DFT results

PET-OMat-S (machine-learned potential) run on FePb2 in Fmmm finished: ΔH_f = 0.31 eV/atom
optB88-vdW run on HfMn2Pt9 in P-3m1 finished: net magnetic moment μ = 0.71 μB/atom
PBEsol run on ordered Mg0.25Zn0.75O in R-3m, at 8 GPa (remark: without LO-TO splitting) finished: top zone-centre optical mode = 607 1/cm
rMS-RPBEl run on Hf4PtCo in P4/mmm finished: ΔH_f = -0.53 eV/atom
rev-vdW-DF2 run on hexagonal Sb2Te in P-3m1, +3% isotropic strain within the (0001) plane finished: electronic density of states near the Fermi level (within about 0.2 eV) = 0.072 states/eV per atom, E(ε) − E(0) = 12.15 meV atom⁻¹, average of the two in-plane principal stresses (tension taken as positive) = 2.022 GPa
r2SCAN run on CsK3AuCl3 in Pm-3m, -3% isotropic strain within the (111) plane finished: mean atomic volume = 35.4 Å^3/atom
PET-OMat-S (machine-learned potential) run on Ga6AlAs7 in I-4m2 finished: ΔH_f = -0.35 eV/atom
HSE06 run on In3AlSb2As2 in C2, at 2 GPa finished: a = 13.67 Å, unit cell dimension b = 6.160 Å, length of lattice vector c = 6.153 Å, density = 5.468 g cm⁻³, avg. NN distance r_NN = 2.566 Å, distance from arsenic to the closest atom in its first coordination shell = 2.454 Å
PBEsol run on CuGaC4N4 in P-43m, uniaxial ε_[111] = +1.5%, ε_⊥ = 0 (remark: without LO-TO splitting) finished: top zone-centre optical mode = 2226 1/cm
PBEsol run on CdSnZn2Te4 in I-4, +0.75% uniaxial strain parallel to [001] finished: mean atomic volume = 33.2 Å^3/atom
r2SCAN run on Co8N in Fm-3m, lattice fixed to that of Mn8N finished: avg. NN distance r_NN = 2.174 Å, average distance from the Co site to its first coordination shell = 2.594 Å
PBEsol run on MgAl2GeO6 in R3, lattice fixed to that of MgAl2SnO6 finished: static ε_r = 13.1
PBEsol run on AgAl3As2Te2 in P-4m2 finished: elastic modulus C33 = 85.42 GPa, elastic modulus C44 = 27.90 GPa, Poisson's ratio (Voigt–Reuss–Hill average) = 0.323, isotropic aggregate V_P = 4.429 km s⁻¹, polycrystalline transverse sound velocity = 2.266 km s⁻¹, Debye temperature derived from elastic moduli = 254.4 K
r2SCAN run on Na2ZnSiS4 in I-4 finished: mean atomic volume = 22.0 Å^3/atom
PBEsol run on SrRhSn in P4/nmm, +1% uniaxial strain parallel to [110] finished: mean atomic volume = 25.1 Å^3/atom
r2SCAN run on RbHSe in P21/m finished: mean atomic volume = 29.4 Å^3/atom
PBEsol run on Ta5Mo in P2/m finished: mean atomic volume = 17.2 Å^3/atom
HISS run on Ca3Cd2P4 in C2/m finished: mean atomic volume = 22.4 Å^3/atom
r2SCAN run on Ag3SO4F in P-43m finished: conduction-band effective mass = 0.43 mₑ
HSE06 run on IrAl5 in Pmmm, +1.6% biaxial strain in the (010) plane (remark: without LO-TO splitting) finished: top zone-centre optical mode = 399 1/cm
HSE06 run on Ti2AuNiAl2 in P-6m2 (remark: doubtful: it includes the strain energy of another functional's geometry) finished: ΔH_f = -0.47 eV/atom
PBEsol run on LiBa2AgSb2 in P-6m2 finished: elastic modulus C13 = 23.08 GPa, elastic modulus C33 = 50.25 GPa, elastic modulus C44 = 27.45 GPa, Poisson's ratio (Voigt–Reuss–Hill average) = 0.218, isotropic aggregate V_P = 3.645 km s⁻¹, polycrystalline transverse sound velocity = 2.187 km s⁻¹
PBEsol run on ZrHf2B6 in P6/mmm finished: ΔH_f = -1.09 eV/atom
GFN1-xTB (tight binding) run on Zr3S5Te in P3m1, at 6 GPa (remark: doubtful: it relaxed to a cell whose proportions differ from the given one's by over 8%; without LO-TO splitting) finished: top zone-centre optical mode = 315 1/cm
TASK run on ordered Rb0.5Cs0.5CdAs in P-3m1 finished: harmonic mean of the directional hole effective masses = 0.112 mₑ
PBEsol run on GeSb3 in R-3m finished: ΔH_f = 0.08 eV/atom
MACE-MPA-0 (machine-learned potential) run on ordered Sc0.25Ga0.5Al0.25N in Amm2, +1.5% uniaxial strain parallel to [100] finished: E(ε) − E(0) = 1.841 meV atom⁻¹, axial stress under uniaxial loading (tensile positive) = 3.216 GPa
HSE06 run on Mg4SSe3 in R3m finished: calculated smallest valence-to-conduction band gap at the same k-point = 3.662 eV
PBEsol run on Ga3BP4 in P-4m2 finished: harmonic mean of the directional hole effective masses = 0.231 mₑ, modulus of rigidity (Hill average) = 63.12 GPa, VRH Young's modulus = 156.3 GPa, elastic modulus C11 = 188.8 GPa, elastic modulus C12 = 36.84 GPa
WC run on NaScTe2 in R-3m finished: calculated VBM–CBM gap = 0.64 eV; vs expt.: band gap 1.2 eV (powder, optical absorption)
r2SCAN+rVV10 run on Ag2CoSnS4 in I-42m, -0.8% isotropic strain within the (100) plane finished: net magnetic moment μ = 0.00 μB/atom
SOGGA11 run on Rb2AuCuTe2 in C2/m (remark: without LO-TO splitting) finished: top zone-centre optical mode = 252 1/cm